Relaxed structures from a DFT study of interstitial N in Y2O3 (Ia-3)

They can include metastable forms and reference structures, such as a clean host or a free molecule. Learned potentials proposed many of the starting structures, and made any amorphous part.

A periodic cell (NO48Y32, charge +2, atomic moments summing to 0.8 μB), relaxed in r2SCAN with forces of up to 0.33 eV/Å left:
81
Lattice="0 0 -10.6087 0 10.6087 0 10.6087 0 0" pbc="T T T"
O 3.852 1.388 -9.595
O 6.77 3.943 -9.572
O 9.164 9.226 -9.553
O 1.461 6.781 -9.529
O 9.471 1.609 -9.313
O 1.034 3.853 -9.251
O 4.227 9.085 -9.257
O 6.341 6.805 -9.232
O 6.663 1.032 -9.113
O 3.913 4.272 -9.127
O 9.206 6.314 -9.112
O 1.304 9.801 -8.75
Y 5.32 2.689 -8.317
Y 10.49 7.839 -8.224
N 0.507 0.002 -7.962
Y 3.325 0 -7.957
Y 8.32 0 -7.957
Y 2.304 5.305 -7.958
Y 7.574 5.304 -7.958
Y 10.489 2.771 -7.691
Y 5.319 7.92 -7.597
O 1.301 0.803 -7.167
O 9.207 4.296 -6.802
O 3.912 6.337 -6.787
O 6.664 9.577 -6.802
O 4.227 1.525 -6.657
O 6.341 3.805 -6.683
O 1.034 6.756 -6.664
O 9.473 9.002 -6.601
O 9.165 1.383 -6.362
O 1.462 3.828 -6.386
O 6.771 6.667 -6.343
O 3.853 9.221 -6.319
Y 7.947 2.993 -5.3
Y -0.001 5.291 -5.277
Y 5.298 5.298 -5.303
Y 2.65 7.608 -5.297
Y 7.907 8.246 -5.271
Y 5.333 10.604 -5.26
Y 2.701 2.371 -5.231
Y 10.495 10.532 -5.219
O 6.808 1.378 -4.26
O 3.793 3.923 -4.254
O 9.123 6.67 -4.241
O 1.465 9.229 -4.249
O 1.038 1.481 -4.012
O 9.551 3.808 -3.936
O 4.257 6.787 -3.926
O 6.335 9.125 -3.911
O 3.926 1.063 -3.791
O 6.673 4.255 -3.815
O 1.379 6.345 -3.802
O 9.217 9.546 -3.771
Y 5.313 2.66 -2.979
Y 10.607 7.929 -2.968
Y 2.306 0.001 -2.653
Y 7.594 0 -2.653
Y 2.991 5.304 -2.653
Y 8.28 5.305 -2.653
Y 10.607 2.681 -2.338
Y 5.313 7.95 -2.327
O 9.217 1.064 -1.534
O 1.378 4.265 -1.503
O 6.672 6.354 -1.491
O 3.925 9.547 -1.516
O 6.334 1.484 -1.395
O 4.258 3.822 -1.379
O 9.552 6.801 -1.37
O 1.038 9.129 -1.295
O 1.465 1.381 -1.057
O 9.123 3.939 -1.065
O 3.792 6.686 -1.053
O 6.807 9.231 -1.046
Y 10.495 0.077 -0.085
Y 2.701 8.239 -0.074
Y 5.332 0.006 -0.046
Y 7.907 2.364 -0.035
Y 2.649 3.002 -0.01
Y 5.298 5.312 -0.003
Y 10.607 5.318 -0.029
Y 7.946 7.616 -0.007
